Relaxed structures from a DFT study of Sc on In's site in InSb (F-43m)

They can include metastable forms and reference structures, such as a clean host or a free molecule. Learned potentials proposed many of the starting structures, and made any amorphous part.

A periodic cell (In26Sb27Sc), relaxed in r2SCAN+rVV10 with forces of up to 0.13 eV/Å left:
54
Lattice="9.7811 0 -9.7811 0 9.7811 -9.7811 9.7811 9.7811 0" pbc="T T T"
In 13.029 13.037 -19.553
Sb 11.344 11.377 -18.007
Sb 14.66 14.663 -17.934
Sb 17.891 17.916 -17.887
In 9.779 6.516 -16.28
In 13.025 9.834 -16.315
In 9.793 13.029 -16.318
Sb 11.421 8.166 -14.679
Sb 8.157 11.42 -14.666
Sb 14.672 11.428 -14.671
Sb 11.414 14.656 -14.692
Sb 17.932 14.665 -14.659
Sb 14.671 17.939 -14.672
In 9.801 16.291 -13.06
In 9.778 3.261 -13.033
In 6.522 6.526 -13.036
In 13.044 6.532 -13.04
In 9.784 9.774 -13.042
In 16.317 9.828 -13.023
In 13.038 13.045 -13.035
Sb 11.415 4.895 -11.415
Sb 8.152 8.153 -11.408
Sb 14.68 8.164 -11.416
Sb 4.898 11.423 -11.403
Sb 11.408 11.412 -11.411
Sb 17.985 11.404 -11.353
Sb 8.16 14.683 -11.408
Sb 14.681 14.665 -11.409
Sb 11.461 17.914 -11.447
In 6.526 3.261 -9.779
In 3.283 6.516 -9.774
In 9.78 6.513 -9.782
In 16.289 6.515 -9.776
In 6.521 9.778 -9.777
In 13.039 9.775 -9.782
In 9.781 13.041 -9.778
Sc 9.764 19.426 -9.799
Sb 11.405 8.15 -8.153
Sb 14.66 11.419 -8.157
Sb 11.405 14.681 -8.154
Sb 8.147 4.894 -8.144
Sb 4.885 8.169 -8.136
Sb 8.153 11.411 -8.149
In 6.504 0.029 -6.504
In 3.257 3.272 -6.519
In 6.522 6.53 -6.514
In 13.043 6.526 -6.524
In 9.779 9.774 -6.515
In 6.526 13.047 -6.524
Sb 4.889 4.897 -4.889
Sb 8.146 8.161 -4.875
Sb 11.405 11.418 -4.895
In 3.279 0.027 -3.272
In 6.526 3.272 -3.257

A periodic cell (In26Sb27Sc, charge -1, net moment 1 μB), relaxed in r2SCAN+rVV10 with forces of up to 0.17 eV/Å left:
54
Lattice="9.7811 0 -9.7811 0 9.7811 -9.7811 9.7811 9.7811 0" pbc="T T T"
In 13.032 13.027 -19.547
In 16.285 16.286 -19.546
Sb 11.364 11.377 -17.985
Sb 14.65 14.66 -17.929
Sb 17.906 17.932 -17.919
In 13.029 9.828 -16.313
In 9.798 13.023 -16.316
In 16.296 13.046 -16.305
In 13.043 16.298 -16.302
In 19.54 16.299 -16.295
Sb 11.414 8.16 -14.686
Sb 8.152 11.417 -14.669
Sb 14.67 11.424 -14.673
Sb 11.416 14.656 -14.697
Sb 17.933 14.665 -14.655
Sb 14.669 17.948 -14.672
In 9.806 16.284 -13.058
In 13.049 6.542 -13.038
In 9.785 9.778 -13.043
In 16.31 9.825 -13.031
In 13.037 13.044 -13.046
In 19.55 13.034 -13.03
In 6.534 13.057 -13.03
In 16.294 16.301 -13.047
Sb 11.421 4.891 -11.415
Sb 8.152 8.149 -11.41
Sb 14.691 8.167 -11.406
Sb 4.895 11.419 -11.41
Sb 11.412 11.415 -11.408
Sb 17.979 11.39 -11.36
Sb 8.162 14.694 -11.403
Sb 14.686 14.664 -11.407
Sb 11.432 17.929 -11.433
In 9.782 6.509 -9.779
In 6.52 9.778 -9.777
In 13.042 9.779 -9.784
In 9.778 13.045 -9.779
In 16.312 13.032 -9.79
In 13.049 16.297 -9.794
Sc 9.778 19.464 -9.787
Sb 11.41 8.153 -8.15
Sb 14.67 11.422 -8.15
Sb 11.408 14.691 -8.15
Sb 8.145 4.891 -8.139
Sb 4.879 8.161 -8.145
Sb 8.153 11.414 -8.146
In 6.513 0.01 -6.518
In 6.525 6.543 -6.507
In 9.78 9.779 -6.516
In 13.033 13.053 -6.526
Sb 4.892 4.897 -4.887
Sb 8.159 8.167 -4.865
Sb 11.412 11.423 -4.888
In 3.265 0.011 -3.264

A periodic cell (In63Sb64Sc), relaxed in r2SCAN+rVV10:
128
Lattice="-13.0415 0 13.0415 0 13.0415 13.0415 -13.0415 13.0415 0" pbc="T T T"
In -3.262 3.261 -0.001
In -6.511 6.514 0.007
In -3.278 0 3.276
In -6.523 3.267 3.261
In -9.784 6.533 3.258
In -3.262 6.528 3.264
Sb -4.892 4.896 4.892
Sb -8.151 8.158 4.89
Sb -11.412 11.417 4.881
Sb -14.672 14.674 4.889
In -6.521 0.009 6.521
In -9.784 3.267 6.521
In -3.258 3.267 6.52
In -13.036 6.515 6.531
In -6.521 6.529 6.521
In -0.004 6.512 6.508
In -16.301 9.786 6.525
In -9.781 9.793 6.516
In -13.041 13.042 6.517
In -9.781 16.306 6.522
Sb -8.149 4.896 8.149
Sb -11.408 8.158 8.148
Sb -11.412 14.674 8.148
Sb -4.889 8.158 8.151
Sb -14.67 11.416 8.152
Sb -8.15 11.417 8.151
Sb -17.93 14.678 8.15
Sb -14.673 17.937 8.152
In -9.765 -0.001 9.766
In -13.046 3.262 9.783
In -6.519 3.267 9.781
In -16.3 6.525 9.784
In -9.778 6.528 9.779
In -3.256 6.533 9.784
In -19.559 9.786 9.784
In -13.042 9.783 9.781
In -6.515 9.792 9.782
In -16.302 13.047 9.781
In -9.782 13.047 9.781
In -13.04 16.306 9.779
In -6.521 16.304 9.784
In -9.778 19.56 9.783
Sb -11.408 4.892 11.407
Sb -14.669 8.152 11.414
Sb -8.148 8.157 11.408
Sb -17.929 11.416 11.413
Sb -11.411 11.413 11.41
Sb -4.882 11.417 11.413
Sb -21.19 14.674 11.409
Sb -14.669 14.676 11.41
Sb -8.152 14.675 11.414
Sb -17.927 17.937 11.408
Sb -11.411 17.934 11.413
Sb -14.667 21.203 11.412
In -9.784 3.258 13.043
In -13.043 6.514 13.041
In -6.531 6.513 13.035
In -16.302 9.782 13.043
In -9.784 9.78 13.041
In -19.563 13.043 13.043
In -13.042 13.043 13.041
In -6.521 13.04 13.041
In -16.3 16.306 13.04
In -9.782 16.305 13.044
In -13.039 19.569 13.04
Sc -13.046 26.03 13.037
In -16.318 22.808 13.054
Sb -14.675 4.892 14.675
Sb -11.415 8.149 14.668
Sb -17.934 8.157 14.675
Sb -21.199 11.418 14.672
Sb -14.671 11.413 14.672
Sb -8.155 11.414 14.67
Sb -24.468 14.661 14.653
Sb -17.929 14.675 14.669
Sb -11.411 14.672 14.672
Sb -4.895 14.674 14.674
Sb -21.196 17.928 14.668
Sb -14.666 17.935 14.668
Sb -8.154 17.937 14.674
Sb -17.946 21.177 14.674
Sb -11.413 21.204 14.67
Sb -14.696 24.436 14.695
In -9.784 6.52 16.297
In -19.565 9.793 16.303
In -13.041 9.781 16.301
In -6.523 9.785 16.298
In -16.299 13.047 16.303
In -9.782 13.044 16.304
In -22.825 13.064 16.299
In -26.078 16.298 16.296
In -19.56 16.305 16.299
In -13.04 16.305 16.302
In -16.299 19.561 16.3
In -13.055 22.81 16.32
Sb -14.673 8.157 17.935
Sb -17.928 11.417 17.933
Sb -11.413 11.414 17.932
Sb -21.189 14.678 17.934
Sb -14.666 14.673 17.934
Sb -8.153 14.677 17.933
Sb -24.453 17.928 17.926
Sb -17.93 17.934 17.931
Sb -11.409 17.938 17.929
Sb -21.192 21.191 17.925
Sb -14.675 21.179 17.948
Sb -17.941 24.451 17.94
In -16.298 9.791 19.57
In -9.778 9.783 19.555
In -19.562 13.044 19.561
In -13.042 13.04 19.568
In -16.299 16.304 19.561
In -19.56 19.566 19.56
Sb -14.668 11.414 21.205
Sb -17.935 14.678 21.189
Sb -11.411 14.675 21.194
Sb -21.188 17.934 21.191
Sb -14.673 17.932 21.197
Sb -24.444 21.175 21.173
Sb -17.931 21.195 21.195
Sb -21.183 24.451 21.183
In -16.3 13.063 22.825
In -26.062 22.806 22.804
Sb -24.428 24.436 24.431
Sb -14.66 14.67 24.467
Sb -17.928 17.932 24.453
Sb -21.175 21.179 24.45
In -22.803 22.81 26.072

A periodic cell (In26Sb27Sc), relaxed in HSE06:
54
Lattice="9.7811 0 -9.7811 0 9.7811 -9.7811 9.7811 9.7811 0" pbc="T T T"
Sb 11.368 11.394 -17.981
Sb 14.656 14.658 -17.931
Sb 17.883 17.9 -17.881
In 9.779 6.511 -16.275
In 13.033 9.822 -16.31
Sb 11.416 8.164 -14.676
Sb 8.154 11.419 -14.666
Sb 14.671 11.428 -14.672
Sb 11.416 14.655 -14.692
Sb 17.929 14.662 -14.656
Sb 14.67 17.936 -14.671
In 9.796 16.286 -13.065
In 9.784 3.264 -13.034
In 6.523 6.527 -13.037
In 13.048 6.536 -13.043
In 9.781 9.779 -13.041
In 16.309 9.82 -13.033
In 13.038 13.045 -13.034
Sb 11.467 17.897 -11.456
Sb 11.417 4.901 -11.416
Sb 8.153 8.152 -11.407
Sb 14.679 8.164 -11.413
Sb 4.9 11.421 -11.408
Sb 11.409 11.411 -11.41
Sb 17.962 11.417 -11.376
Sb 8.16 14.683 -11.406
Sb 14.685 14.662 -11.411
In 6.524 3.264 -9.773
In 13.032 3.257 -9.781
In 3.288 6.51 -9.776
In 9.78 6.516 -9.78
In 16.281 6.508 -9.776
In 6.522 9.781 -9.778
In 13.039 9.779 -9.78
In 9.782 13.041 -9.779
Sc 9.766 19.441 -9.797
Sb 11.406 8.151 -8.153
Sb 14.661 11.418 -8.152
Sb 11.405 14.681 -8.154
Sb 8.145 4.9 -8.142
Sb 4.889 8.164 -8.142
Sb 8.153 11.411 -8.15
In 6.504 0.024 -6.503
In 3.256 3.275 -6.52
In 9.784 3.254 -6.533
In 6.521 6.536 -6.511
In 13.042 6.526 -6.524
In 9.78 9.778 -6.517
In 6.526 13.047 -6.524
Sb 4.891 4.896 -4.889
Sb 8.151 8.162 -4.878
Sb 11.408 11.418 -4.895
In 3.279 0.024 -3.273
In 6.528 3.276 -3.256

A periodic cell (In26Sb27Sc, charge -1, net moment 1 μB), relaxed in HSE06:
54
Lattice="9.7811 0 -9.7811 0 9.7811 -9.7811 9.7811 9.7811 0" pbc="T T T"
In 13.031 13.016 -19.543
In 16.3 16.291 -19.517
Sb 11.405 11.407 -17.926
Sb 14.643 14.653 -17.933
Sb 17.941 17.917 -17.945
In 13.041 9.812 -16.303
In 9.794 13.025 -16.306
In 16.291 13.047 -16.299
In 13.046 16.295 -16.295
In 19.538 16.309 -16.302
In 16.315 19.521 -16.32
Sb 11.411 8.152 -14.68
Sb 8.138 11.408 -14.683
Sb 14.677 11.404 -14.666
Sb 11.409 14.658 -14.692
Sb 17.929 14.673 -14.672
Sb 14.669 17.947 -14.676
In 9.778 9.785 -13.05
In 13.044 13.045 -13.05
In 13.046 6.54 -13.032
In 16.313 9.806 -13.025
In 6.531 13.047 -13.034
In 19.553 13.053 -13.045
In 9.816 16.29 -13.039
In 16.295 16.307 -13.048
In 13.03 19.524 -13.028
Sb 11.42 4.887 -11.411
Sb 8.152 8.149 -11.411
Sb 14.688 8.153 -11.398
Sb 4.884 11.411 -11.423
Sb 11.41 11.414 -11.412
Sb 17.92 11.455 -11.426
Sb 8.148 14.692 -11.41
Sb 14.677 14.666 -11.413
Sb 11.413 17.906 -11.409
In 9.785 6.514 -9.777
In 6.514 9.786 -9.783
In 13.052 9.79 -9.776
In 16.298 13.045 -9.788
In 9.779 13.056 -9.784
In 13.049 16.302 -9.804
Sc 9.775 19.537 -9.796
Sb 8.15 11.416 -8.151
Sb 11.409 14.688 -8.152
Sb 8.148 4.888 -8.143
Sb 4.885 8.152 -8.149
Sb 11.412 8.155 -8.147
Sb 14.677 11.418 -8.137
In 3.256 3.275 -6.521
In 6.531 6.54 -6.513
In 9.785 9.791 -6.508
Sb 4.894 4.901 -4.886
Sb 8.162 8.156 -4.871
Sb 11.421 11.418 -4.879

A periodic cell (In26Sb27Sc), relaxed in DD-RSH-CAM:
54
Lattice="9.7811 0 -9.7811 0 9.7811 -9.7811 9.7811 9.7811 0" pbc="T T T"
Sb 11.361 11.388 -17.988
Sb 14.656 14.657 -17.932
Sb 17.886 17.903 -17.884
In 9.779 6.512 -16.276
In 13.031 9.825 -16.313
Sb 11.418 8.165 -14.678
Sb 8.155 11.42 -14.665
Sb 14.671 11.428 -14.672
Sb 11.416 14.655 -14.692
Sb 17.93 14.662 -14.656
Sb 14.67 17.937 -14.671
In 9.797 16.288 -13.065
In 9.783 3.262 -13.033
In 6.522 6.527 -13.037
In 13.048 6.537 -13.043
In 9.781 9.778 -13.041
In 16.311 9.823 -13.031
In 13.038 13.046 -13.034
Sb 11.464 17.901 -11.452
Sb 11.418 4.9 -11.417
Sb 8.153 8.152 -11.407
Sb 14.68 8.164 -11.414
Sb 4.901 11.422 -11.407
Sb 11.408 11.411 -11.41
Sb 17.968 11.412 -11.37
Sb 8.161 14.684 -11.406
Sb 14.685 14.662 -11.41
In 6.526 3.262 -9.774
In 13.03 3.255 -9.78
In 3.287 6.511 -9.775
In 9.78 6.515 -9.78
In 16.282 6.509 -9.776
In 6.521 9.78 -9.778
In 13.039 9.778 -9.781
In 9.781 13.041 -9.779
Sc 9.766 19.438 -9.797
Sb 11.406 8.15 -8.153
Sb 14.661 11.419 -8.153
Sb 11.405 14.682 -8.154
Sb 8.145 4.899 -8.142
Sb 4.887 8.165 -8.14
Sb 8.153 11.411 -8.15
In 6.505 0.025 -6.503
In 3.255 3.275 -6.521
In 9.785 3.252 -6.536
In 6.521 6.536 -6.51
In 13.042 6.527 -6.524
In 9.78 9.777 -6.517
In 6.526 13.047 -6.524
Sb 4.891 4.896 -4.889
Sb 8.15 8.162 -4.876
Sb 11.407 11.418 -4.895
In 3.278 0.025 -3.272
In 6.529 3.276 -3.255

A periodic cell (In26Sb27Sc, charge -1, net moment 1 μB), relaxed in DD-RSH-CAM:
54
Lattice="9.7811 0 -9.7811 0 9.7811 -9.7811 9.7811 9.7811 0" pbc="T T T"
In 13.031 13.026 -19.548
In 16.289 16.287 -19.539
Sb 11.384 11.387 -17.962
Sb 14.646 14.656 -17.929
Sb 17.909 17.927 -17.921
In 13.033 9.816 -16.309
In 9.796 13.025 -16.314
In 16.293 13.047 -16.301
In 13.043 16.296 -16.3
In 19.537 16.301 -16.298
Sb 11.411 8.156 -14.686
Sb 8.149 11.416 -14.672
Sb 14.67 11.418 -14.672
Sb 11.416 14.654 -14.699
Sb 17.931 14.664 -14.657
Sb 14.669 17.944 -14.673
In 9.81 16.286 -13.053
In 13.048 6.544 -13.038
In 9.784 9.78 -13.044
In 16.311 9.818 -13.032
In 13.041 13.047 -13.049
In 19.549 13.037 -13.031
In 6.535 13.056 -13.03
In 16.294 16.301 -13.046
Sb 11.421 4.89 -11.416
Sb 8.151 8.147 -11.41
Sb 14.691 8.161 -11.405
Sb 4.894 11.418 -11.413
Sb 11.413 11.416 -11.411
Sb 17.958 11.403 -11.381
Sb 8.158 14.696 -11.405
Sb 14.685 14.662 -11.41
Sb 11.43 17.923 -11.431
In 9.782 6.509 -9.778
In 6.518 9.78 -9.777
In 13.046 9.782 -9.781
In 9.78 13.05 -9.78
In 16.31 13.036 -9.789
In 13.048 16.298 -9.799
Sc 9.781 19.487 -9.785
Sb 11.408 14.692 -8.151
Sb 8.145 4.889 -8.139
Sb 4.879 8.156 -8.147
Sb 11.411 8.152 -8.15
Sb 8.151 11.415 -8.146
Sb 14.671 11.422 -8.147
In 6.516 0.002 -6.52
In 3.253 3.276 -6.525
In 6.526 6.544 -6.509
In 9.781 9.782 -6.512
Sb 4.894 4.899 -4.886
Sb 8.159 8.161 -4.865
Sb 11.414 11.423 -4.886
In 3.263 0.003 -3.262
